First-principles data

Crystal	Space group	Case	expt.	Theory	Remark	Computed bandgap energy [eV]
tetragonal Ba4 Hf3 O10	I4/mmm, tetragonal	-	-	B1WC	-	4.99
monoclinic Pb3 S1 Sn3 Te5	Cm, monoclinic	-	-	DFT-PBEsol	doubtful: the gap is so narrow that the bands may be crossed or inverted	0.12
hexagonal Hf1 W2	P6_3/mmc, hexagonal	-	-	BEEF-vdW	-	0.00
cubic Bi1 Co1 O3	Pm-3m, cubic	-	Bi1 Co1 O3 (tetragonal perovskite, P4mm): band gap = 1.7 eV (powder, soft X-ray emission and absorption)	r2SCAN+SOC	-	0.00
NiAs-type molybdenum mononitride	P6_3/mmc, hexagonal	-	MoN (P63mc): band gap = 0 eV (a metal, no gap)	MGGAC	-	0.00
monoclinic Al5 As2 Ga1 P4	Cm, monoclinic	(001) in-plane biaxial strain of +2%, no out-of-plane cell relaxation	-	HSE06@PBE	-	2.17
BaSrGa4O8	P1	-	-	DFT-HSE06	-	4.78
hexagonal ordered BCl1.5I1.5	P-6, hexagonal	under an applied pressure of 1 GPa	-	TASK	-	3.51